Nb1 W2(001) surface [I4/mmm, No. 139], 9.7 Å slab by PBEsol -> work function 4.16 eV
antifluorite magnesium stannide(110) surface [Fm-3m, No. 225], 14.3 Å slab by PBEsol -> surface energy 0.67 J/m²
γ-CuBr [F-43m] by GFN1-xTB (tight binding) -> bulk modulus 51 GPa [experimental value: bulk modulus = 36.6 GPa (powder, high-pressure neutron diffraction)]
gray tin (tin), (311) face, slab thickness 12.0 Å, H-passivated by r2SCAN+SOC -> ionization potential 4.75 eV
Br12 Cs4 Hf1 Zr1 [R-3m, No. 166] by PBE (remark: doubtful) -> hole mass (harmonic mean over directions) 1.252 m_e
double perovskite MgLa2TiO6(010) surface, 11.1 Å slab by PBE -> electron affinity 2.75 eV
L10 NiFe [P4/mmm] by PBE -> density of states within about 0.2 eV of the Fermi level 0.592 states/eV per atom, mean Fermi velocity 4.911 10⁵ m/s, spin polarisation near the Fermi level -41.61 %, largest spin moment on one atom 2.581 μB [experimental value: Fe0.5Ni0.5 (alloy, Fm-3m): ordered moment = 2.6 μB (for Fe, neutron diffraction and magnetometry)]
Sn3S5Se [P3m1], Cl substituting for S (site 1 of 5), 1 in 20 by LAK (remark: doubtful: it includes the strain energy of another functional's geometry) -> substitution energy -0.10 eV
Al4 As1 P2 Sb1 [Pmm2, No. 25], tellurium atom occupying an arsenic lattice site, 1 out of 4 by PBEsol -> lattice constant a 4.034 Å, lattice constant b 8.066 Å, lattice constant c 5.733 Å, mean distance from the doped site to its 4 nearest neighbours 2.704 Å, change in volume per atom 1.211 %
Si2CGe [P3m1], neutral F interstitial, 36-atom cell, from the pure elements by PBEsol -> defect formation energy -2.63 eV
lutetium niobate(001) surface [P21, No. 4], 16.0 Å slab by LAK -> ionization potential 4.11 eV
Br1 I1 K1 Rb1(110) surface [P4/mmm, No. 123], 3.5 Å slab by PBE+D3(BJ) -> electron affinity 1.60 eV
Ta2VNbO10 [Amm2] by RPBE (remark: doubtful) -> hole mass (harmonic mean over directions) 2.975 m_e
C11b Hf2Cu(001) surface, 5.5 Å slab by r2SCAN -> work function 3.84 eV
Te4 Ti1 Zn1 [P2/m, No. 10], neutral titanium vacancy defect, 24 atoms per supercell, pure elements as reference by PET-OMAD-S (machine-learned potential) -> defect formation energy 2.67 eV
thorium monosilicide [Pnma, No. 62] by PBEsol -> density of states within about 0.4 eV of the Fermi level 0.766 states/eV per atom